Q: What does r²SCAN give for alpha-dibismuth trimolybdenum dodecaoxide?
A: The high-frequency dielectric constant is 5.06.

Q: What does r²SCAN+D3 give for wurtzite ZnS (P63mc)?
A: The high-frequency dielectric constant is 5.38.
When ZnS (F-43m) is measured, the electronic permittivity is 5.13.

Q: What does r²SCAN give for wulfenite (PbMoO4) (I41/a)?
A: The high-frequency dielectric constant is 4.91.

Q: What does r²SCAN with independent particles and HSE06's gap give for hexagonal lithium iodate (with r2SCAN cell and atomic positions)?
A: The high-frequency dielectric constant is 3.69.
When it is measured, the electronic permittivity is 3.06 (along c, measured optical dielectric tensor).